Calculated properties

| Crystal | Symmetry | System | observed | Theory | Remark | Highest zone-center phonon frequency [cm-1] |
|---|---|---|---|---|---|---|
| LaCr₂Si₂C | P4/mmm | +1% strain along [001], no Poisson relaxation | - | SevenNet-0 (machine-learned potential) | without LO-TO splitting | 383 |
| Pb₃GeSSe₃ | Cm | keeping the Pb₃SnSSe₃ lattice | - | HSE06 | without LO-TO splitting | 193 |
| BeCd₃Te₄ | R3m | - | - | PBEsol | without LO-TO splitting | 461 |
| yttrium orthoaluminate | Imma | -3% uniaxial strain parallel to [100] | - | r2SCAN+D3(BJ) | without LO-TO splitting | 819 |
| ordered In₀.₅Al₀.₅P₀.₇₅As₀.₂₅ | R3m | +1.5% (0001) biaxial strain | - | PET-OMAD-S (machine-learned potential) | without LO-TO splitting | 423 |
| nickel germanide | P2₁3 | - | - | MACE-MPA-0 (machine-learned potential) | without LO-TO splitting | 215 |
| Ti₃Sn | Pm3̄m | +1.6% (001) biaxial strain, out-of-plane dimension fixed | - | BEEF-vdW | without LO-TO splitting | 233 |
| Cd₃As₂O₈ | P1̄ | keeping the Cu₃As₂O₈ lattice | - | r2SCAN | without LO-TO splitting | 987 |
| In₂Al₅Sb₄As₃ | R3m | under 1 GPa pressure | - | PBEsol | without LO-TO splitting | 368 |
| Hf₂RuPd | Fm3̄m | - | - | PBEsol | without LO-TO splitting | 159 |
| K₂Pb₂S₃ | C2/m | - | - | PBEsol | without LO-TO splitting | 250 |
| delafossite cuprous aluminate | R3̄m | +0.8% uniaxial strain parallel to [112̄0] | unstrained CuAlO2 (delafossite 3R, R-3m): highest zone-centre phonon 773 cm⁻¹ (powder, 300 K, Raman spectroscopy) | PBEsol | without LO-TO splitting | 751 |
| MgGaTlSe₂Te₂ | C2 | [001]–[010] shear strain: +1.5% | - | PET-MAD-S 1.6 (machine-learned potential) | without LO-TO splitting | 265 |
| Ru7Cu | Fm-3m | - | - | GFN1-xTB (tight binding) | without LO-TO splitting | 157 |
| YGe2 | I4/mmm | - | - | HSE06 | without LO-TO splitting | 298 |
| Sr₂Au₃Ge | R3̄m | - | - | HSEsol | without LO-TO splitting | 155 |
| PRhF₆ | R3̄ | - | - | PBEsol | without LO-TO splitting | 766 |
| Hf₃ZrO | Pm3̄m | - | - | r2SCAN | without LO-TO splitting | 433 |
| Ag₃Ga | Pm3̄m | -0.8% (111) biaxial strain | - | r2SCAN | without LO-TO splitting | 168 |
| Sr3Hg2Mg2P4 | P-3m1 | - | - | HSE06 | without LO-TO splitting | 329 |
| MoCuAl₂ | P4/mmm | - | - | PET-OMat-S (machine-learned potential) | without LO-TO splitting | 359 |
| As2GeO5 | Cmc21 | - | - | MACE-MPA-0 (machine-learned potential) | without LO-TO splitting | 833 |
| Ti2Nb2VN5 | P3m1 | - | - | PET-OMAD-S (machine-learned potential) | without LO-TO splitting | 642 |
| In₄N₂PSb | P3m1 | - | - | r2SCAN | without LO-TO splitting | 509 |
| CdNi2Si2 | I4/mmm | - | - | PBEsol | without LO-TO splitting | 465 |
| In₂B₅P₃As₄ | R3m | - | - | PET-OMAD-S (machine-learned potential) | without LO-TO splitting | 740 |
| In₂Al₅As₄Bi₃ | R3m | - | - | PBEsol | without LO-TO splitting | 352 |
| V₅Pd | Cmmm | -1.5% uniaxial strain parallel to [001] | - | MEAM (force field) | doubtful: it relaxed to a cell whose proportions differ from the given one's by over 8%; without LO-TO splitting | 291 |
| Ti₂AlSn | I4̄m2 | - | - | r2SCAN | without LO-TO splitting | 318 |
| Rh2PdAl | P4/mmm | on the lattice of Rh2CuAl | - | PBEsol | without LO-TO splitting | 327 |
| ScMgPt₂Al | I4̄m2 | - | - | r2SCAN | without LO-TO splitting | 407 |
| HfNb2WO10 | P4mm | - | - | PBEsol | without LO-TO splitting | 992 |